Simulation summary

the reaction SiFI3* → SiFI2* + I* on Si-terminated tetragonal MoSi2(112)
functional: RPBE//rev-vdW-DF2
transition-state energy referenced to the vapour-phase reactant: -0.62 eV

(0001) face of wurtzite-structure ZnO after hydroxylation, carrying 5.6 OH bridges per nm², adsorbed product of the step O-H* + WF6 → O-WF5* + HF, adsorption density 0.92 nm⁻²
functional: r²SCAN on r²SCAN+rVV10 geometries
remark: the slab has an unscreened polarization field; the product may have lower forms
vacuum level with the adsorbate relative to that of the adsorbate-free surface: 2.75 eV

amorphous InGaZnO4, Ga atom (bonded to 5 O; 3.71 Å from the defect) at interstitial H (charge -1; as H on metal; nearest metals Zn at 1.7 Å, Zn at 1.7 Å, In at 2.6 Å, Ga at 3.3 Å and Zn at 3.3 Å)
functional: r2SCAN
remark: not checked against measurements; a learned potential made the glass; usually not the lowest form at this charge; without the cell's charged background, about 0.2 eV higher per unit of positive charge; with the core hole its sign may differ
Ga 1s binding energy shift without final-state effects, relative to the Ga average in the defect-free film: -0.68 eV
defect-induced initial-state shift in the Ga 1s binding energy of the same atom: 0.00 eV

CH<sub>3</sub>N_ads → CH<sub>2</sub>N_ads + H_ads on aluminum-terminated Al<sub>3</sub>Ti(110)
functional: RPBE//rev-vdW-DF2
remark: not checked against measurements
surface reaction energy ΔE, each adsorbate in its own cell: 0.72 eV

gaseous BH2(NMe3), name: dihydrido(trimethylamine)boron
functional: binary-encounter-Bethe (BEB) theory on Hartree-Fock orbitals with an ωB97M-V threshold
remark: not checked against measurements
k<sub>ion</sub> (Maxwellian electrons, k<sub>BT</sub> = 2 eV): 1.8e-15 m³/s
k<sub>ion</sub> (Maxwellian electrons, k<sub>BT</sub> = 3 eV): 6.8e-15 m³/s
k<sub>ion</sub> (Maxwellian electrons, k<sub>BT</sub> = 5 eV): 2.6e-14 m³/s
k<sub>ion</sub> (Maxwellian electrons, k<sub>BT</sub> = 10 eV): 1.1e-13 m³/s

gas-phase ligand exchange Ir(acac)(CO)2 + SiH3N(CH3)2 → Ir(N(CH3)2)(CO)2 + SiH3OC(CH3)(CHC(CH3)(O)), acac: acetylacetonate
functional: transition-state theory with Eckart tunneling on PW6B95-D3(BJ)//ωB97X-D3(BJ)
remark: not checked against measurements; a far lower saddle may exist
log₁₀ of the rate coefficient in cm³ molecule⁻¹ s⁻¹ at 100 °C in the high-pressure limit: -27.2
log₁₀ of the rate coefficient in cm³ molecule⁻¹ s⁻¹ at 200 °C in the high-pressure limit: -24.8
log₁₀ of the rate coefficient in cm³ molecule⁻¹ s⁻¹ at 300 °C in the high-pressure limit: -23.2
log₁₀ of the rate coefficient in cm³ molecule⁻¹ s⁻¹ at 400 °C in the high-pressure limit: -22.1

intermediate in the aqueous cleavage of the Ge-H bond of GeH(SiH3)F-H (a cluster model of SiGe) by HF2⁻, 3 further explicit waters, etchant at 1 mol/L, associative path; at this point: adduct
functional: ωB97M-V/SMD//B3LYP-D4
Wiberg bond index (WBI) for the Ge-H bond to the departing group: 0.94
central Ge atomic charge (IAO): 0.70 e
leaving-hydrogen IAO charge: -0.09 e

polar orthorhombic (Pca21) ZrO2 with uncompensated vacancies on 4.69% of the O sites, stress-free, Zr32O61 cell, lowest unconstrained path found for polarization reversal in 32 formula units
functional: r²SCAN+rVV10
remark: the saddle is unconfirmed
transition-state volume per cation: 33.71 Å^3
calculated electronic band gap (at the transition state): 1.3 eV

*SiF<sub>3</sub> → *SiF<sub>2</sub> + *F over Ru(0001)
functional: optB88-vdW//rev-vdW-DF2
remark: the same calculation in rev-vdW-DF2 missed its lab check
barrier height from the adsorbed reactant to the transition state: 1.12 eV

monoclinic ZrO2 in P21/c, Re on Zr's site, net spin 1 μB at charge -2 and 0 μB at charge -3
functional: DD-r²SCAN
remark: one charge is never the lowest (negative U); the spin is unsure
mass-weighted displacement ΔQ between charge states -2 and -3: 7.60 amu^½ Å
largest atomic displacement between the -2 and -3 charge states: 0.90 Å

initially clean buckled-dimer Si(100)-p(2×2) with 10.2 Cl atoms added per nm², one impact of a neutral 25 eV Ar atom, incident along the normal, aimed at a point 0.1 Å from the highest Si atom, on a line that passes 1.85 Å from Cl 1.0 Å above the top and 0.10 Å from Si at the top, slab at 0 K, at the moment of the greatest force on the projectile
functional: r2SCAN
remark: not checked against measurements; one trajectory, not a mean
P.E. w.r.t. the resting slab and a non-interacting projectile: 15.33 eV

HfN in Fm-3m, #225
functional: RPBE on r²SCAN geometries
formation energy per atom: -1.5 eV per atom
expt.: formation enthalpy -374 kJ/mol (298 K)

a-In–Ga–Zn–O with cation ratio In:Ga:Zn = 1:3:6, Zn atom (bonded to 4 O; to 3 O without the defect; 3.46 Å from the defect) at interstitial H (charge +1; as a hydroxyl; nearest metals Zn at 2.5 Å, In at 2.5 Å, Zn at 2.8 Å, In at 2.8 Å and Zn at 2.8 Å)
functional: LAK on r²SCAN geometries
remark: such values missed their lab check; a learned potential made the glass
⁶⁷Zn quadrupolar coupling constant C_Q: 29.5 MHz

Re at the Σ9 (221)[1-10] symmetric tilt grain boundary in bcc Mo, one solute atom per 0.89 nm²
functional: r2SCAN
remark: only its sign was checked against measurements
change in ideal work of separation per segregant atom, Rice-Wang thermodynamic model, segregant remaining at its as-fractured site (negative if embrittling): 0.75 eV
change in the Griffith work of interfacial separation due to the solute (solute left at the site where cleavage finds it): 0.13 J/m²

lone Cu atom on a substrate-free pristine 1T-TiS<sub>2</sub> single layer
functional: rev-vdW-DF2 on r²SCAN+rVV10 geometries
remark: not checked against measurements
E<sub>b</sub> for penetration through the sheet, from the landing site: 1.99 eV

gas-phase reaction GeH(CF<sub>3</sub>)⁻ → GeH + CF<sub>3</sub>⁻
functional: ωB97M-V//ωB97X-D3(BJ)
remark: not checked against measurements
reaction energy for dissociation at 0 K: 2.57 eV

the reaction SiClF* → SiCl* + F* on Si-terminated C54-TiSi2(111) precovered with 17.6 Si per nm², 1.36 nm² cell
functional: RPBE//rev-vdW-DF2
remark: not checked against measurements; the surface itself rearranges; the layer rearranges into a lower form than its reference; an adsorbed state may be short-lived; the layer has a lower arrangement that the search missed; the search may have missed a lower arrangement of the layer
surface reaction energy ΔE, each adsorbate in its own cell: 0.30 eV

NF2⁺ formation from gas-phase NHF2 (e⁻ + NHF2 → NF2⁺ + H + 2e⁻)
functional: ωB97M-V//ωB97X-D3(BJ)
remark: not checked against measurements
0 K thermochemical limit for the reaction: 14.62 eV

a-In–Ga–Zn–O with cation ratio In:Ga:Zn = 4:2:3, O atom (bonded to 3 In and 1 Zn at 2.07 to 2.20 Å), sample 1, generated by quenching, no defect introduced
functional: LAK on r²SCAN geometries
remark: such values missed their lab check; a learned potential made the glass
¹⁷O quadrupolar coupling constant C_Q: -1.85 MHz

*SiSiSi → *Si<sub>2</sub> + *Si over Rh(111)
functional: harmonic transition-state theory on optB88-vdW//rev-vdW-DF2
remark: the same calculation in rev-vdW-DF2 missed its lab check on barriers; an adsorbate's atoms are at most weakly bonded to each other
log₁₀ of the forward rate constant k<sub>f</sub> (s⁻¹) at 200 °C: 11.6
log₁₀ of the forward rate constant k<sub>f</sub> (s⁻¹) at 300 °C: 11.8
log₁₀ of the forward rate constant k<sub>f</sub> (s⁻¹) at 400 °C: 11.9
common logarithm of the rate constant of the back reaction in s⁻¹ per site, at 300 °C and unit coverages: 10.7

clean (111) surface of platinum, one impact of a neutral 14.3 eV Xe atom, polar angle of incidence 45°, impact parameters of 1.72 Å and 1.99 Å with respect to two first-layer Pt atoms, surface temperature 0 K
functional: r²SCAN molecular dynamics
remark: one trajectory, not a mean
maximum penetration depth of Xe below the topmost surface atom (negative if above it): -1.68 Å
minimum over time of the distance from the projectile to the nearest Pt atom: 2.11 Å
highest recoil energy among the slab's platinum atoms: 1.90 eV

the aqueous cleavage of the Y-O bond of Y(OH)2(H2O)-OY(OH)2(H2O) (a cluster model of Y2O3) by HF with H3O⁺, 3 further explicit waters, etchant at 1 mol/L, its parts already together, a path on which the metal first binds the new group
functional: ωB97M-V/SMD//B3LYP-D4
remark: this method missed its lab check; rough, as its top isn't a saddle; the metal has fewer neighbors than in many solids, so may react far more easily than its film; the metal may hold too few waters; ωB97M-V's barriers on metals are below measured ones; forms with a further bridge, which can be much lower, were left out
Gibbs free energy of activation ΔG‡ at 25 °C for the greatest climb from the reactants or any previously reached minimum: 39.0 kJ mol⁻¹
log10 of the Eyring rate constant per bond (s⁻¹) at 25 °C and 1 M preassociated etchant: 6.0

reaction Ir(cod)* → Ir(cyclo[CCH2CH2CHCHCH2CH2CH])* + H* on Ir(111), cod: 1,5-cyclooctadiene
functional: harmonic transition-state theory on r²SCAN+rVV10//rev-vdW-DF2
remark: the same calculation in rev-vdW-DF2 missed its lab check on barriers
log₁₀ of the forward rate constant k<sub>f</sub> (s⁻¹) at 200 °C: 7.5
log₁₀ of the forward rate constant k<sub>f</sub> (s⁻¹) at 300 °C: 8.2
log₁₀ of the forward rate constant k<sub>f</sub> (s⁻¹) at 400 °C: 8.8
common logarithm of the rate constant of the back reaction in s⁻¹ per site, at 300 °C and unit coverages: 5.2

amorphous In-Ga-Zn oxide (In:Ga:Zn = 3:1:2), O atom (bonded to 3 In and 1 Ga at 2.04 to 2.22 Å), defect-free, quenched sample 3
functional: r²SCAN with semicore states
remark: such values missed their lab check; a learned potential made the glass
¹⁷O quadrupolar coupling constant C_Q: -2.27 MHz